## rhombohedral Zr₈Ga₄BC₃ in R3̄m
DFT-PBEsol results
cell volume per atom: 16.7 Å³/atom

## orthorhombic Hf₄AuSiC₂ in Amm2
DFT-PBEsol results
computed energy band gap: 0.00 eV

## La2Sb in Pnma, (001) surface, 10.5 Å film
DFT-HSE06 results
computed energy band gap: 0.00 eV
experiment: bulk La2Sb (I4/mmm): band gap = 0 eV (a metal, no gap)

## (010)-oriented orthorhombic CaScNi₂Al₄ surface in Amm2, 10.0 Å thin film
optPBE-vdW results
density of states within about 0.2 eV of the Fermi energy: 0.624 states/eV per atom

## (112̄0)-oriented rhombohedral Hf₂CSb surface in R3̄m, 5.1 Å thin film
DFT-r2SCAN results
surface energy per unit area: 1.86 J/m^2

## tetragonal Ba₂SrHf₂O₇ in I4/mmm, neutral Ba vacancy defect, relative to the pure elements, supercell of 24 atoms
PET-OMat-S (machine-learned potential) results
ΔEf: 7.71 eV

## (111)-oriented cubic Cs₂CeI₆ surface in Fm3̄m, 6.8 Å thin film
DFT-PBEsol results
mean nearest-neighbour (NN) spacing: 3.192 Å
vertical distance between the film's topmost and bottommost nuclei: 3.484 Å
minimum interatomic distance: 2.994 Å

## filled skutterudite ThFe₄P₁₂, neutral P vacancy defect, relative to the pure elements, supercell of 34 atoms
DFT-r2SCAN results
ΔEf: 3.84 eV

## Pb7S5Se2 in R-3m, neutral Se vacancy, 42-atom cell, from the pure elements
DFT (LDA) results
remark: doubtful: it includes the strain energy of another functional's geometry
ΔEf: 2.47 eV

## B2 BaSe
DFT-r2SCAN results
computed energy band gap: 1.67 eV
experiment: BaSe (cubic): band gap = 3.6 eV (70 K, direct)

## orthorhombic Mg₅In₆Ga in Immm
MACE-MPA-0 (machine-learned potential) results
minimum optical phonon frequency ω_min at the Γ point (imaginary modes negative): 45.40 cm^-1

## tetragonal SiS2 in I-42d, Nb substituting for Si, 1 in 8
optB88-vdW results
remark: doubtful
computed widest gap in the density of states around EF: 1.396 eV

## NiAs-type AlP in P6₃/mmc, Re substituting for Al, 1 out of 24
DFT-HSE06 results
density of states within about 0.4 eV of the Fermi energy: 0.174 states/eV per atom

## (100)-oriented tetragonal TiTa₂NbC₄ surface in I4̄m2, 4.4 Å thin film
DFT-PBEsol results
work function φ: 3.43 eV

## orthorhombic IrCo₃Si₂ in Pmc2₁, neutral Co antisite on the Ir site, relative to the pure elements, supercell of 24 atoms
DFT-PBEsol results
ΔEf: 0.02 eV

## SrCa₄Au₂, film with its surfaces parallel to the (001) planes, thickness: approx. 8 Å, indexing: ordered cell, substitution: Y for outermost Ca
AM05 results
work function φ: 1.57 eV

## tetragonal Mg₂SnSiN₄ in I4̄2m
DFT-HSE06 results
lattice constant a: 4.499 Å
lattice parameter c: 9.483 Å

## Ti₆GaN, film with its surfaces parallel to the (112̄0) planes, thickness: approx. 12 Å, indexing: ordered cell, substitution: Zr for outermost Ti
DFT-r2SCAN results
work function φ: 3.45 eV

## (001)-oriented orthorhombic IrAl₂ surface in Cmcm, 12.4 Å thin film
DFT-r2SCAN results
work function φ: 4.19 eV

## (101̄0)-oriented hexagonal ScPd₂Ga surface in P6₃/mmc, 7.4 Å thin film
DFT-r2SCAN results
mean nearest-neighbour (NN) spacing: 2.570 Å
vertical distance between the film's topmost and bottommost nuclei: 6.005 Å
minimum interatomic distance: 2.501 Å

## triclinic InGa₂Al₃P₆ in P1, Ge substituting for Ga, 1 out of 6
DFT-r2SCAN results
ΔE_sub: 1.92 eV

## Ga7As5Sb2 in Cm
DFT-HSE06 results
computed widest gap in the density of states around EF: 0.262 eV
computed occupied-unoccupied gap: 0.262 eV

## monoclinic La₂Fe₂CSi₂ in C2/m
DFT-r2SCAN results
average distance from La to its 2 nearest neighbors: 2.730 Å

## Ag2GaAl4 in R-3m, (11-20) surface, 7.5 Å film
MS-PBEl results
remark: doubtful
density of states within about 0.2 eV of the Fermi energy: 0.311 states/eV per atom

## tetragonal K₃Rb₂AuO₂Te in P4̄m2
DFT-r2SCAN results
cell volume per atom: 31.5 Å³/atom

## ZnSnO3 in R-3c
DFT-HSE06 results
computed energy band gap: 3.15 eV
experiment: ZnSnO3 (R-3): optical gap = 3.7 eV (at an unstated temperature, by optical absorption)

## Hg2Zn3S3Te2 in Cm
PET-OMat-S (machine-learned potential) results
shear modulus (VRH average): 20.63 GPa
Young's modulus (Voigt–Reuss–Hill average): 54.22 GPa
maximum zone-centre phonon frequency ω_max of the modelled cell: 286.4 cm^-1
polycrystalline Poisson's ratio ν (Hill average): 0.314
longitudinal sound velocity vl (polycrystalline): 3.559 km/s
polycrystalline transverse sound velocity: 1.853 km/s

## monoclinic Co₃Cu₅ in P2/m
DFT-HSE06 results
density of states within about 0.4 eV of the Fermi energy: 0.272 states/eV per atom
spin polarization near EF: -24.34 %
largest local magnetic moment (spin contribution): 2.067 Bohr magnetons

## tetragonal SnGe in P4̄m2, Sb substituting for Sn (site 1 of 2), 1 out of 16
DFT-r2SCAN results
remark: doubtful
ΔE_sub: 0.26 eV

## monoclinic MgCu₂SiSTe₃ in Cm, Bi substituting for Te (site 1 of 2), 1 out of 12
vdW-DF-cx results
remark: doubtful: it includes the strain energy of another functional's geometry
ΔE_sub: 1.45 eV

## trigonal Hf₂CoCu₃Al₂ in P3m1, neutral interstitial Al, relative to the pure elements, supercell of 32 atoms
PET-OMat-S (machine-learned potential) results
ΔEf: 0.47 eV

## tetragonal CSi₇ in P4̄m2, B substituting for Si (site 2 of 4), 1 out of 28
DFT-r2SCAN results
lattice constant a: 3.603 Å
lattice parameter c: 10.43 Å
average nearest-neighbor distance at the 4-coordinate dopant site: 1.996 Å
relative change in volume per atom: -2.461 %